{"formula": "ZrGe2O6", "sg": "P42/mnm", "xc": "r2SCAN+rVV10", "calculated VBM–CBM gap [eV]": 3.23}
{"formula": "orthorhombic bismuth tantalate", "xc": "HSE06 hybrid DFT", "calculated VBM–CBM gap [eV]": 4.44, "measured": "BiTaO4 (P-1): band gap 3.06 eV (powder, UV-vis diffuse reflectance)"}